With r²SCAN-L, we obtain for IrCo8 (space group I4/mmm) (at 4 GPa) a density of states within about 0.2 eV of the Fermi energy of 1.107 states/eV per atom, an electron spin polarization in an energy window around E_F of -59.70 % and a maximum site-projected spin moment of 1.711 Bohr magnetons.

With MACE-MPA-0 (machine-learned potential), we obtain for Sc5Ni (space group P63/mmc) a bulk modulus of 47 GPa.

With DFT (r2SCAN), we obtain for Mg7Tl (space group P-6m2) a volume per atom of 22.5 A^3/atom.

As measured, Hf5Ge3 (P63/mcm) has a = 7.9 Å (hexagonal). With DFT (r2SCAN), we obtain for Hf5Ge3 (space group P63/mcm) a lattice parameter a of 7.943 Å, a lattice constant c of 5.524 Å, a density of 12.22 g/cm^3, a mean NN distance of 2.728 Å, a smallest first-neighbour distance of germanium of 2.717 Å and a maximum first-shell Ge–neighbour separation r_max of 3.276 Å.

With PET-OMat-S (machine-learned potential), we obtain for Cr4AgHgSe8 (space group F-43m) a volume per atom of 22.5 A^3/atom.

Calculations on La2PdCuSb2O2 (space group P-4m2) with MACE-MPA-0 (machine-learned potential) yield a min. optical phonon freq. at Γ (imag. as negative) of 56.09 1/cm.

With DFT-PBEsol, we obtain for SrMnO3 (space group R-3c) (spin-polarized, FM) a ΔE_f of -2.34 eV atom⁻¹.

Calculations on Mg2LaTaO6 (space group R-3) with hybrid DFT (HSE06) yield a density of 6.032 g/cm^3, a mean NN distance of 2.041 Å, a lattice parameter a of 5.565 Å, a lattice constant c of 14.30 Å and an average nearest-neighbor distance at the 6-coordinate Mg site of 2.162 Å.

With DFT-PBEsol, we obtain for Fe5Pt4Ni (space group Pmmm) (+1.2% biaxial strain parallel to (001)) a magnetic moment of 1.62 μ_B/atom.

Calculations on HgZn3Se2Te2 (space group Pmm2) with PET-OMat-S+D3(BJ) (machine-learned potential) yield a min. optical phonon freq. at Γ (imag. as negative) of 21.14 1/cm.

With hybrid DFT (HSE06), we obtain for Ag3RuF7 (space group Cm) (remark: doubtful: it includes the strain energy of another functional's geometry) a ΔE_f of -1.47 eV atom⁻¹.

With DFT-PBEsol, we obtain for MgLa2HfO6 (space group R-3) a direction-averaged hole mass m_h (harmonic mean) of 1.067 m_0.

With MACE-MPA-0 (machine-learned potential), we obtain for SrYAgSe3 (space group Cmcm) (+1.5% biaxial strain parallel to (100)) a ΔE vs. the undeformed cell of 2.854 meV atom⁻¹ and an average in-plane normal stress (+ tensile, − compressive) of 1.143 GPa.

As measured, TiSe2 (P-3m1) at ambient pressure has a volume of 21.80 Å³/atom (diffraction). Calculations on TiSe2 (space group P63mc) (at 3 GPa) with rev-vdW-DF2 yield a volume per atom of 20.4 A^3/atom.

With DD-r²SCANH, we obtain for CSe2 (space group R-3m) a theoretical lowest direct band-gap energy E_dir of 4.598 eV.

Calculations on Ba6MgPbO2 (space group Fm-3m) (+1% biaxial strain parallel to (001)) with DFT-PBEsol yield a density of states within about 0.2 eV of the Fermi energy of 0.968 states/eV per atom, a ΔE vs. the undeformed cell of 1.051 meV atom⁻¹ and an average in-plane normal stress (+ tensile, − compressive) of 0.506 GPa.